- cubic AuPbSb (No. 216): GGA-PBEsol (remark: without LO-TO splitting) highest Γ-point phonon frequency 90 cm^-1
- Cs2BaZn2Se3S (Cm): PET-OMat-S (machine-learned potential) G_H 11.05 GPa, VRH Young's modulus 27.72 GPa, ν_VRH 0.255, polycrystalline longitudinal sound velocity 2.795 km/s, speed of sound (shear waves, polycrystal) 1.604 km/s, Debye characteristic temperature from elastic data 162.9 K
- half-Heusler PtSbSc, (110) plane strained biaxially by -1%: GGA-PBEsol mean atomic volume 21 Å³ per atom
- tetragonal CoMo (No. 123), lattice parameters set to MoIr values: r2SCAN meta-GGA DOS within ~0.2 eV of E_F 1.016 states/eV per atom, average electron speed at the Fermi level 4.513 10⁵ m/s, spin polarization near the Fermi level -1.20 %, highest spin magnetic moment among all atomic sites 1.788 μ_B
- rhombohedral InTe (No. 160): r²SCANh theoretical bandgap energy 1.1 eV; vs measured: InTe (tetragonal TlSe-type, I4/mcm): band gap 0.4 eV (77 K, scanning tunnelling spectroscopy)
- Sn3Si7 (I-4m2), at 0.5 GPa: MS0 theoretical bandgap energy 0.0 eV
- tetragonal SnSrTe4Tl2 (No. 121): rev-vdW-DF2 mean atomic volume 35 Å³ per atom
- trigonal CN3Ta2V2 (No. 156): MACE-MPA-0 (machine-learned potential) enthalpy of formation -0.8 eV atom⁻¹
- tetragonal GaMg2Ti (No. 123): GGA-PBEsol lowest zone-center optical phonon frequency (negative if imaginary) 163.1 cm^-1, ρ_ab (phonon-limited, 300 K) 16.98 micro-ohm cm, c-axis resistivity due to electron-phonon scattering at room temperature 21.33 micro-ohm cm, dimensionless electron–phonon coupling λ_el-ph 0.180, electronic MFP λ_e (T = 300 K) 9.330 nm
- ScRhTe (F-43m), +1.5% biaxial strain in the (001) plane: LMBJ theoretical bandgap energy 0.8 eV
- rhombohedral N3Ta2V (No. 155): HSE06 hybrid DFT lowest zone-center optical phonon frequency (negative if imaginary) 236.0 cm^-1
- triclinic Hf3P4Sb2Sr3 (No. 2): PET-MAD-S 1.6 (machine-learned potential) enthalpy of formation -1.2 eV atom⁻¹
- rhombohedral Cs2HgP2Rb2 (No. 166): r2SCAN meta-GGA mean atomic volume 43 Å³ per atom
- monoclinic Al2CFe2La2 (No. 12), (001) plane strained biaxially by +1.6%: HSE06 hybrid DFT (remark: without LO-TO splitting) highest Γ-point phonon frequency 809 cm^-1
- Ra2SrS3 (Immm): GGA-PBEsol ε_s 16
- rhombohedral Ba3Bi2Ca3H3Sb (No. 155): SevenNet-0 (machine-learned potential) enthalpy of formation -0.8 eV atom⁻¹